First-principles data

When PtCo$_{2}$Ni$_{2}$Si$_{10}$ in #160 is calculated with MACE-MPA-0 (machine-learned potential), the V/N is 14 Å3/atom.

We ran PBEsol on ordered CuInTe$_{1.5}$S$_{0.5}$ in #5 (+0.8% uniaxial strain along [001]) and found that its V/N is 27 Å3/atom.

When KNaMnCl$_{6}$ in #149 is calculated with r²SCAN, the V/N is 28 Å3/atom.

We ran rev-vdW-DF2 on 2H-strontium nickelate and found that its V/N is 12 Å3/atom.

As measured, C20H10N2 (P-1) at ambient pressure has a volume of 10.24 Å³/atom (100 K, diffraction). When C$_{20}$H$_{10}$N$_{2}$ in #2 (at 6 GPa) is calculated with HSE06+D3(BJ), the V/N is 8 Å3/atom.

We ran HSE06 on RhSnTe in P21/c (+1.5% biaxial strain in the (010) plane) and found that its V/N is 23 Å3/atom.

When rhombohedral InCsI3 in R-3 is calculated with r²SCAN, the V/N is 46 Å3/atom.

When unstrained CuZr2Sb3 (P-4m2) is measured, the volume is 22.51 Å³/atom (diffraction). We ran SevenNet-l3i5 (machine-learned potential) on CuZr$_{2}$Sb$_{3}$ in #115 (-1% biaxial strain in the (001) plane) and found that its V/N is 22 Å3/atom.

We ran HSE06 on InAl6Sb7 in R3 and found that its V/N is 30 Å3/atom.

We ran r²SCAN on Ti$_{3}$W$_{2}$Rh in #139 (I4/mmm order with 56% unlike pairs) and found that its V/N is 15 Å3/atom.

When La$_{4}$NiPdN$_{4}$ in #65 (+2.4% biaxial strain in the (001) plane) is calculated with PET-OMat-S (machine-learned potential), the V/N is 18 Å3/atom.

When Ba3Ge2Si2 in Immm (at 4.5 GPa) is calculated with r²SCAN, the V/N is 27 Å3/atom.